Computed values

r²SCAN run on Ba2AgCu (space group R3m), (11-20) in-plane biaxial strain of -3% finished: volume = 37.5 Å³ per atom
LDA run on ordered Mg0.75Zn0.25O (space group Pm-3m) finished: volume = 9.2 Å³ per atom
HSE run on K2NaZnF6 (space group I4/m) finished: calculated band gap = 0.00 eV
HSE run on Y6BiO12 (space group R-3), uniaxial strain ε = -1.6% along [0001] finished: calculated band gap = 0.00 eV
HSE run on PbSe2 (space group Pa-3) finished: calculated band gap = 0.89 eV
OFR2 run on Hf4BN3 (space group Pm-3m) finished: formation energy = -1.73 eV per atom
PET-OMAD-S (machine-learned potential) run on BaMgIn2 (space group Fm-3m) finished: bulk modulus = 35 GPa
PET-MAD-S 1.6 (machine-learned potential) run on MgInCu (space group P4/nmm) finished: volume = 18.7 Å³ per atom
HSE run on MnHfF6 (space group Fm-3m) finished: volume = 17.5 Å³ per atom
r²SCAN run on Sc2TiRh3 (space group P4/mmm) finished: resistivity from phonons at 300 K (in the basal plane) = 34.99 μΩ cm, resistivity from phonons at 300 K (along c) = 21.82 μΩ cm, electron-phonon coupling constant λ = 0.577, electrons' mean free path at 300 K = 5.210 nm
PET-OMat-S (machine-learned potential) run on Y3Zn (space group P4/mmm) finished: shear modulus (Hill average) = 24.44 GPa, Young's modulus (Hill average) = 61.68 GPa, elastic constant C11 = 70.35 GPa, elastic constant C12 = 32.82 GPa, elastic constant C13 = 31.17 GPa, elastic constant C33 = 59.48 GPa
HSE run on ordered AlAs0.5Sb0.5 (space group R3m), uniaxial strain ε = +3% along [0001] finished: calculated band gap = 1.02 eV
r²SCAN run on In2Al5As4Sb3 (space group R3m) finished: formation energy = -0.39 eV per atom
r²SCAN run on AlB2As3 (space group I-4m2) (remark: without LO-TO splitting) finished: highest zone-center phonon = 656 cm⁻¹
MACE-MPA-0 (machine-learned potential) run on Au2AgGa (space group R-3m) finished: shear modulus (Hill average) = 11.47 GPa, Young's modulus (Hill average) = 32.96 GPa, elastic constant C11 = 87.77 GPa, elastic constant C12 = 75.66 GPa, elastic constant C13 = 89.23 GPa, elastic constant C33 = 144.9 GPa
r²SCAN run on Cu2HfSe3 (space group P21/m) (remark: without LO-TO splitting) finished: highest zone-center phonon = 254 cm⁻¹
GGA-PBEsol run on B8As7P (space group P3m1) finished: bulk modulus = 145 GPa
LDA run on 4H-SnS2 (space group P63mc) (remark: without LO-TO splitting) finished: highest zone-center phonon = 354 cm⁻¹; vs measured: SnS2 (P-3m1): highest zone-centre phonon = 339 cm⁻¹ (single crystal, room-temperature far-infrared reflectivity)
TM run on Mg3PtAl3Si2 (space group P-62m) finished: volume = 16.8 Å³ per atom
WC run on Mg3Ir2PtIn3 (space group P-62m) finished: density of states within about 0.2 eV of the Fermi level = 0.444 states/eV per atom
SevenNet-0 (machine-learned potential) run on Ge7C (space group Cm) (remark: doubtful: it relaxed to a cell whose proportions differ from the given one's by over 8%) finished: volume = 19.8 Å³ per atom
MS-B86bl run on orthorhombic WP2, (001) in-plane biaxial strain of -2% finished: calculated band gap = 0.00 eV; vs measured: unstrained WP2 (Cmc21): band gap = 0 eV (a metal, no gap)
OFR2 run on Ca2AgIn (space group P4/mmm) finished: volume = 25.9 Å³ per atom
r2SCAN+D3(BJ) run on Zr2SSeTe2 (space group P3m1), uniaxial strain ε = +1.6% along [11-20] finished: calculated band gap = 0.00 eV